Formula & Symmetry & Theory & Compression modulus [GPa] & experiment \\
\hline
DyPtCuGe$_{2}$ & P4/nmm, tetragonal & PBE & 114 & - \\
KSO$_{4}$ & P$\bar{1}$, triclinic & r2SCAN+rVV10 & 26 & - \\
O2-lithium cobaltate & - & r2SCAN+rVV10 & 165 & LiCoO2 (layered rhombohedral (O3), R-3m): bulk modulus = 141 GPa (powder, 300 K, high-pressure synchrotron XRD) \\
Ir2BiSbS2 & P2_1 & r2SCAN+rVV10 & 152 & - \\